DFT results

[optB88-vdW] WMoCuAl5 in P4/mmm, #123, Cu_W⁰, supercell size: 32 atoms: N(E) within ~0.4 eV of EF = 0.222 states/eV per atom
[optB86b-vdW] YCo2Ge2 in I4/mmm, #139: N(E) within ~0.4 eV of EF = 0.671 states/eV per atom
[DFT (PBEsol)] ZrSnS2TeSe, two-dimensional crystal (remark: doubtful): N(E) within ~0.4 eV of EF = 0.248 states/eV per atom, enthalpy of mixing from the two-dimensional end members ZrSnS2Se2 and ZrSnS2Te2 of the same structure type = 5.430 meV atom⁻¹
[DFT (PBEsol)] Al2Cu in P-3m1, #164, Zn_Al, 5.56% Zn substitution: N(E) within ~0.4 eV of EF = 0.275 states/eV per atom
[vdW-DF-C09] Ta2Se in P4/nmm, #129: N(E) within ~0.4 eV of EF = 0.535 states/eV per atom
[PBE+D3(BJ)] Ti2ZrSSe5 in P3m1, #156: N(E) within ~0.4 eV of EF = 0.263 states/eV per atom
[DFT (PBE)] LaCrGe3 in P63/mmc, #194: N(E) within ~0.4 eV of EF = 0.399 states/eV per atom, spin polarization near the Fermi level = -16.90 %, highest spin magnetic moment among all atomic sites = 1.466 μ_B; vs measured: ordered moment = 1.4 μB (hexagonal perovskite, for Cr, 5 K, neutron powder diffraction)
[PBE+D3(BJ)] NbWMo2S8 in P1, #1 (remark: doubtful): N(E) within ~0.4 eV of EF = 0.243 states/eV per atom
[DFT (PBE)] V4GeS8 in I-4m2, #119, Vac_S⁰ (4-fold site), supercell size: 26 atoms: N(E) within ~0.4 eV of EF = 0.494 states/eV per atom, spin polarization near the Fermi level = 6.05 %, net magnetic moment of the simulation cell (spin only) = 3.858 μ_B, highest spin magnetic moment among all atomic sites = 1.122 μ_B
[DFT (PBEsol)] FePt2Ni5 in P4/mmm: N(E) within ~0.4 eV of EF = 1.261 states/eV per atom, spin polarization near the Fermi level = -41.44 %, highest spin magnetic moment among all atomic sites = 2.890 μ_B
[DFT-LDA] ZrN in P63/mmc, #194, C_i⁰, supercell size: 36 atoms: N(E) within ~0.4 eV of EF = 0.278 states/eV per atom
[r2SCAN meta-GGA] HfNbC2 in P3m1, #156, P_C, 1 in every 18 substituted: N(E) within ~0.4 eV of EF = 0.336 states/eV per atom
[DFT (PBEsol)] (100)-oriented TiGeSi surface in Fdd2, #43, film thickness 6.1 Å: N(E) within ~0.4 eV of EF = 0.786 states/eV per atom
[r2SCAN meta-GGA] C15 KBi2, Ge_Bi, 1 in every 16 substituted (remark: doubtful: the k-mesh, or the interpolation on it, may be too coarse): N(E) within ~0.4 eV of EF = 0.269 states/eV per atom
[r²SCAN+D4] In2GaSb3 in P3m1: N(E) within ~0.4 eV of EF = 0.055 states/eV per atom
[DFT (PBEsol)] PtAu in P4/mmm, #123, V_Pt⁰, supercell size: 32 atoms (remark: doubtful): N(E) within ~0.4 eV of EF = 0.796 states/eV per atom
[r2SCAN meta-GGA] Mo3GeSi5 in Fmm2, Sb substituting for Si (next to 3 Ge, 5 Mo and 2 Si), 1 in 15: N(E) within ~0.4 eV of EF = 0.157 states/eV per atom
[DFT-LDA] Hf3ZrC2N2 in Pm, #6, V_Zr⁰, supercell size: 32 atoms: N(E) within ~0.4 eV of EF = 0.177 states/eV per atom
[SCAN] TaWSi4 in C2/m, #12, Nb_W, 25% Nb substitution: N(E) within ~0.4 eV of EF = 0.242 states/eV per atom
[GFN1-xTB (tight binding)] NbMoS4 in P-6m2, neutral Mo vacancy, 24-atom cell: N(E) within ~0.4 eV of EF = 0.798 states/eV per atom
[DFT (PBE)] BiRuO3 in R3c (remark: doubtful): N(E) within ~0.4 eV of EF = 0.623 states/eV per atom
[TPSS] Fe2PtPd in I4/mmm, neutral Pt vacancy, 32-atom cell: N(E) within ~0.4 eV of EF = 0.739 states/eV per atom, spin polarization near the Fermi level = -53.40 %, net magnetic moment of the simulation cell (spin only) = 52.49 μ_B, highest spin magnetic moment among all atomic sites = 2.955 μ_B
[r2SCAN meta-GGA] HfN in P63/mmc, #194 (remark: doubtful: the average over energy may be far from the value at the Fermi level itself, and can even change the other way): N(E) within ~0.4 eV of EF = 0.224 states/eV per atom
[DFT-LDA] IrPtSi2 in Pmn21: N(E) within ~0.4 eV of EF = 0.153 states/eV per atom
[DFT (PBE)] PtPd5Si3 in Amm2, #38, Si_Pt⁰, supercell size: 36 atoms: N(E) within ~0.4 eV of EF = 0.232 states/eV per atom
[PBE+D3(BJ)] NbWS3Se in C2/m, #12 (remark: doubtful): N(E) within ~0.4 eV of EF = 0.464 states/eV per atom
[r2SCAN meta-GGA] Zr2Co6Cu6P7 in Pm, #6: N(E) within ~0.4 eV of EF = 0.469 states/eV per atom, spin polarization near the Fermi level = -7.89 %, highest spin magnetic moment among all atomic sites = 0.939 μ_B
[r2SCAN meta-GGA] Nb6BC3 in C2, #5, V_C⁰ (next to 1 B), supercell size: 30 atoms: N(E) within ~0.4 eV of EF = 0.380 states/eV per atom
[DFT (PBEsol)] NiO in Fm-3m: N(E) within ~0.4 eV of EF = 0.885 states/eV per atom, spin polarization near the Fermi level = -20.08 %
[PW91] HfZr2Ti3N6 in P3m1, O substituting for N (site 2 of 6), 16.7% O: N(E) within ~0.4 eV of EF = 0.405 states/eV per atom
[r2SCAN meta-GGA] NiCuAl in Imm2, neutral Al vacancy, 27-atom cell: N(E) within ~0.4 eV of EF = 0.412 states/eV per atom
[AM05] ordered Ta0.4Nb0.6N in P-6m2, #187: N(E) within ~0.4 eV of EF = 0.101 states/eV per atom